First-principles data

## Mg6YAg4 (space group P-6m2), Ca substituting for Mg (4-fold site), 1 in 18
GAM results
remark: doubtful: it includes the strain energy of another functional's geometry
substitution energy E_sub: 0.2 eV

## Co4Ni5 (space group I4/mmm), (001) surface, 6.9 Å film
HISS results
remark: doubtful: it includes the strain energy of another functional's geometry
E_surf: 0.8 J m-2

## Ge₂Ru₃V₂ (112̄0) (space group R3m), d_slab = 4.1 Å
DFT (r2SCAN) results
density of states N(E) averaged over approximately E_F ± 0.2 eV: 0.739 states/eV per atom

## AgCr₂S₄ (001) (space group C2/m), d_slab = 15.8 Å
DFT-PBEsol results
mean NN distance: 2.270 Å
slab thickness d between the centres of the outermost atoms: 15.56 Å
shortest interatomic contact: 2.073 Å

## Ge₂Hf₂Ti (space group P4/mbm), neutral Hf vacancy defect (Vac_Hf), 30-atom host supercell, chemical potentials taken from the elemental phases
optB88-vdW results
E_f: 2.7 eV

## Cu₂NiPt (space group I4/mmm), Pd on the Ni site (Pd_Ni), 1 in every 8 substituted
DFT-PBEsol results
substitution energy E_sub: -0.1 eV

## Pb₄S₃Se₂Sn (space group Cm)
BEEF-vdW results
remark: doubtful: it includes the strain energy of another functional's geometry
formation energy from the elements: -0.6 eV per atom

## Cd₃HgSe₄ (space group Pm), Au on the Cd site (Au_Cd) (site 1 of 3), 1 in every 12 substituted
r2SCAN+D4 results
remark: doubtful
net spin magnetization integrated over the cell: 0.250 Bohr magnetons
maximum atom-resolved spin moment: 0.058 Bohr magnetons

## AlMgRu₄Sc₂ (space group P4/mmm), Sn on the Al site (Sn_Al), 1 in every 4 substituted
hybrid DFT (HSE06) results
density of states N(E) averaged over approximately E_F ± 0.4 eV: 0.681 states/eV per atom

## SrNi12B6 (space group R-3m), Au substituting for Ni (3-fold site), 4.17% Au
optB88-vdW results
density of states N(E) averaged over approximately E_F ± 0.4 eV: 0.491 states/eV per atom

## Au₃Hf₂Pd (space group P4mm)
DFT (r2SCAN) results
density of states N(E) averaged over approximately E_F ± 0.2 eV: 0.251 states/eV per atom

## copper aluminum ditelluride (CuAlTe₂) (space group Pm)
r2SCAN+D3(BJ) results
electron effective mass: 0.50 m₀

## SiS2 (space group C2/c)
r2SCAN+D3(BJ) results
K_0: 17 GPa

## LuInI6 (space group C2)
HSE06+D3 results
lattice constant a: 7.410 Å
lattice parameter b: 12.84 Å
c: 7.549 Å
density: 5.133 g/cc
mean NN distance: 2.935 Å
angle between the a and c axes of the conventional cell: 108.7 deg

## Al₂Cs₂P₂S (010) (space group C2/m), d_slab = 5.9 Å
DFT (r2SCAN) results
E_surf: 0.5 J m-2

## Bi₂Se₂Te (space group R3m), 2D form, 1L nanosheet
r2SCAN+D3(BJ) results
remark: doubtful
VBM depth below vacuum: 5.6 eV

## IrNi (001) (space group I4₁/amd), d_slab = 7.5 Å
MS-B86bl results
E_surf: 3.2 J m-2

## B₂PSb (112̄0) (space group R3m), d_slab = 6.9 Å
TM results
calculated bandgap energy: 0.4 eV

## AgGaHg₂S₂Se₂ (space group Fmm2)
PET-OMat-S (machine-learned potential) results
K_0: 49 GPa

## ytterbium oxybromide (YbOBr) (space group P4/nmm)
r2SCAN+D3(BJ) results
lattice constant a: 3.732 Å
measured: a = 3.785 Å (powder X-ray diffraction)

## LN-type zinc metatitanate, Pd on the Ti site (Pd_Ti), 1 in every 8 substituted
DFT (LDA) results
remark: doubtful: it includes the strain energy of another functional's geometry
substitution energy E_sub: 8.3 eV

## La₄Mg₅Y (space group P4/mmm)
BLYP results
remark: doubtful: it includes the strain energy of another functional's geometry
formation energy from the elements: -0.1 eV per atom

## Mo2RuAl5 (space group P4/mmm), Ag substituting for Ru, 1 in 4
hybrid DFT (HSE06) results
density of states N(E) averaged over approximately E_F ± 0.4 eV: 0.395 states/eV per atom

## CaHfN₂ (space group R3̄m)
DFT-PBEsol results
elastic tensor component C44: 124.4 GPa
Voigt-Reuss-Hill Poisson ratio ν_VRH: 0.194
polycrystalline longitudinal sound velocity: 6.786 km s⁻¹
polycrystalline shear wave velocity: 4.181 km s⁻¹
Debye temperature derived from elastic moduli: 588.2 K

## Ba2NiSi3 (space group P-62m), Ga substituting for Si (site 1 of 2), 1 in 18
DFT (r2SCAN) results
density of states N(E) averaged over approximately E_F ± 0.4 eV: 0.358 states/eV per atom

## Y4CuSeS2 (space group P2/m), Sc substituting for Y (next to 2 Cu, 3 S and 1 Se), 1 in 16
DFT (r2SCAN) results
density of states N(E) averaged over approximately E_F ± 0.4 eV: 0.505 states/eV per atom

## Ca₄O₅Sr (010) (space group C2/m), d_slab = 6.8 Å
r2SCAN+D3(BJ)-ATM results
calculated lowest direct band-gap energy E_dir: 2.600 eV

## CaIr₂Sn₂ (space group P4/nmm)
hybrid DFT (HSE06) results
remark: doubtful: it includes the strain energy of another functional's geometry
formation energy from the elements: -0.5 eV per atom

## Ca₂Pd₃Sb (101̄0) (space group P6₃/mmc), d_slab = 9.7 Å
DFT (LDA) results
remark: doubtful: it includes the strain energy of another functional's geometry
E_surf: 1.3 J m-2

## Ga5AlAs4Sb2 (space group Pmm2)
DFT (LDA) results
calculated energy of the lowest unoccupied state relative to the highest occupied state: 0.084 eV
calculated largest gap near E_F: 0.270 eV

## MoP₄Ti₄W (space group P4/m)
r2SCAN-L results
density of states N(E) averaged over approximately E_F ± 0.4 eV: 0.597 states/eV per atom
excess enthalpy over a mechanical mixture of P4/mbm Ti₂WP₂ and P4/mbm Ti₂MoP₂: -0.898 meV/atom

## AgCoF₄ (space group Cmmm)
PBEsol+U results
remark: not the ground state
lowest Γ-point phonon frequency excluding acoustic modes (imaginary reported as negative): 17.01 1/cm